Formula	Space group	Case	experimental value	Method	Remark	Result
Li2TaNbO6	R3	-	-	DFT-r2SCAN	-	calculated band gap Eg 3.95 eV
GaBNSb	Pmm2, No. 25	keeping the AlBNSb lattice	-	DFT-r2SCAN	-	density of electronic states g(E) within roughly 0.2 eV on either side of the Fermi level 0.252 states/eV per atom
CoPdNi2Si8	Cm, No. 8	-	-	DFT-r2SCAN	-	a-axis lattice constant 12.78 Å; b-axis length 3.827 Å; cell length c 6.699 Å; crystallographic density Dx 5.214 g/cm^3; average nearest-neighbour interatomic distance 2.317 Å; lattice angle β of the conventional cell 99.29 degrees
CuAlCr4S8	F-43m, No. 216	+1% uniaxial deformation along [111]	-	SevenNet-0 (machine-learned potential)	-	energy relative to the unstrained structure 0.532 meV atom⁻¹; uniaxial stress (+ tensile, − compressive) 0.974 GPa
Ni5CuSb2	Amm2, No. 38	-	-	MACE-MPA-0 (machine-learned potential)	-	ΔEf -0.11 eV atom⁻¹
Ru3IrO8	Cmmm, No. 65	+2% biaxial (010) strain at constant perpendicular cell length	-	DFT-r2SCAN	-	density of electronic states g(E) within roughly 0.4 eV on either side of the Fermi level 0.513 states/eV per atom; energy relative to the unstrained structure 18.29 meV atom⁻¹; half-trace of the in-plane stress tensor (compression negative) 13.79 GPa
D022 titanium trialuminide	I4/mmm, No. 139	-	-	SevenNet-0 (machine-learned potential)	-	lowest optical-branch frequency at the BZ center (negative for an imaginary mode) 140.0 cm⁻¹
InGa2AlP4	Pm, No. 6	-2% uniaxial deformation along [001]	-	DFT (LDA)	doubtful	conduction-band effective mass 0.17 mₑ
Ag2MnGeS4	I-42m, No. 121	-	-	DFT-PBEsol	not the ground state	ΔEf -0.16 eV atom⁻¹
wurtzite GaP	P63mc	-1.5% biaxial strain in the (0001) plane	unstrained GaP (F-43m): volume 20.24 Å³/atom (diffraction)	PET-OMat-S (machine-learned potential)	-	volume per atom 20.4 Å^3/atom
ZrTiO4	P4/nbm	-	ZrTiO4 (orthorhombic, Pbcn): density 5.15 g/cm³ (theoretical density from unit cell)	DFT-PBE	-	a-axis lattice constant 5.129 Å; cell length c 4.912 Å; crystallographic density Dx 5.220 g/cm^3; average nearest-neighbour interatomic distance 1.932 Å
δ-molybdenum mononitride	P6_3mc, No. 186	+2.4% uniaxial deformation along [0001]	-	DFT-PBEsol	-	avg. transverse strain εT -0.688 %